Crystal; Symmetry; experiment; Method; Result
Nb4MnN5; Cmcm; -; r2SCAN; formation energy -1.18 eV per atom
Rb2CsBr3; P-3m1; -; r2SCAN; volume 43.9 Å³ per atom
FeAsTe; P21/c; -; r²SCAN+rVV10; volume 17.8 Å³ per atom
GdGaF6; Fm-3m; -; r2SCAN; volume 17.3 Å³ per atom
CrRb3I5Cl; Pm; -; r²SCAN+rVV10; theoretical band gap 0.92 eV
FePtO4; P2/c; -; r2SCAN; theoretical band gap 0.00 eV
Fe3Sr8N8; C2/m; volume 18.96 Å³/atom (295 K, diffraction); PBE; volume 19.0 Å³ per atom
FeCoCl4; Imma; -; r²SCAN+rVV10; theoretical band gap 0.15 eV